| crystal | symmetry | functional | bulk modulus [GPa] | experimental value |
|---|---|---|---|---|
| RuTiO4 | Cmmm | r²SCAN | 252 | - |
| AgCu2AsTe4 | I-42m | r²SCAN | 52 | - |
| HoMgIn | P-62m | r2SCAN+rVV10 | 62 | - |
| Cd3TeS2 | Cc | r²SCAN | 52 | - |
| W3Ni2MgO12 | P2/c | r2SCAN+U | 166 | - |
| BaCuCO3F2 | Pbcm | r2SCAN+U+rVV10 | 78 | - |
| ZnBaOSe | P63mc | r²SCAN | 56 | - |
| HgGa4As4S | Cm | r²SCAN | 68 | - |
| MgAg2SiO4 | I-4 | r2SCAN+rVV10 | 117 | - |
| Hf2CSe | P63/mmc | r2SCAN+rVV10 | 173 | - |
| Ta3Li2N5 | C2/m | r²SCAN | 250 | - |
| ordered GeTe0.5Se0.5 | P21/m | r²SCAN | 23 | GeTe0.5Se0.5 (alloy, R3m): bulk modulus 43 GPa (synchrotron powder XRD in a diamond anvil cell) |
| PtCuO2 | Pmna | r²SCAN | 183 | - |
| Cr3AlCa6Si6O24 | C2/c | r2SCAN+U | 163 | - |
| BaGe3 | P63/mmc | r²SCAN | 36 | - |
| CeOs2Si2 | I4/mmm | r²SCAN | 154 | - |